First-principles data

According to LDA, PbMg$_5$Se$_4$Te$_2$ (P3m1) (remark: doubtful: it includes the strain energy of another functional's geometry) has a formation enthalpy of -0.94 eV/atom.
Measurements on unstrained SrZn2Sb2 (P-3m1) find a volume of 27.06 Å³/atom (diffraction). According to PET-MAD-S 1.6 (machine-learned potential), SrZn$_2$Sb$_2$ (P$\bar{3}$m1) (-1.2% axial strain in the [1$\bar{1}$00] direction) has a volume of 27.0 Å³/atom.
According to r2SCAN, MgMnO$_3$ (Cmcm) (remark: not the ground state; doubtful) has an electron effective mass m* of 2.18 m0.
According to r2SCAN, neptunium tribromide (P6$_3$/m) (+0.8% (0001) biaxial strain) has a maximum local spin moment of 3.977 Bohr magnetons, an elastic strain energy of 0.272 meV atom⁻¹ and a mean in-plane stress (negative in compression) of 0.236 GPa.
At the MS0 level, MgCu2I4 (I-42m) shows a hole effective mass (harmonic mean over directions) of 0.830 m0.
According to HSE06, MgY$_2$Ni$_9$ (R3m) (-1.5% (10$\bar{1}$0) biaxial strain) has a net spin moment of 0.28 μB per atom.
According to SCAN+rVV10, H4PbPCl3 (R3) has a hole effective mass (harmonic mean over directions) of 0.300 m0.
At the rev-vdW-DF2 level, YPd2Al3 (P6/mmm) shows an electronic DOS in a window of about ±0.2 eV centered on the Fermi energy of 0.424 states/eV per atom.
According to PBEsol, Hf$_5$Ga$_2$B$_3$ (R$\bar{3}$m) (in the Hf$_5$Ga$_2$C$_3$ lattice) has an electronic DOS in a window of about ±0.2 eV centered on the Fermi energy of 0.588 states/eV per atom.
According to vdW-DF2, CuIn2S4 (I-4) (remark: doubtful: it includes the strain energy of another functional's geometry) has a formation enthalpy of -0.54 eV/atom.
At the HSE06 level, Zr$_2$Nb$_2$C$_3$ (C2/m) shows a formation enthalpy of -0.89 eV/atom.
At the HSEsol level, MgZr$_2$Pt$_9$ (P4/mmm) ((110) biaxial strain, ε$_∥$ = +2%, ε$_⊥$ = 0) shows a calculated energy band gap of 0.00 eV.
At the r2SCAN level, Mg$_2$ZnHg$_3$O$_6$ (C2/m) shows a minimum optical phonon frequency ω$_{min}$ at the Γ point (imaginary modes negative) of 82.40 cm-1.
In experiments on unstrained InBi (P4/nmm), the volume is 29.88 Å³/atom (diffraction). At the mBEEF level, InBi (P4/nmm) (+2.4% biaxial strain in the (110) plane) shows a volume of 31.9 Å³/atom.
At the rVV10 level, Ti$_4$Se$_6$TeS (P1) shows a volume of 23.0 Å³/atom.
At the r2SCAN level, BeAg2SnTe4 (P1) shows a density of 5.814 g/cm^3, an average nearest-neighbour interatomic distance of 2.605 Å, a lattice parameter a of 7.641 Å, a unit-cell parameter b of 7.689 Å and a lattice constant c of 8.828 Å.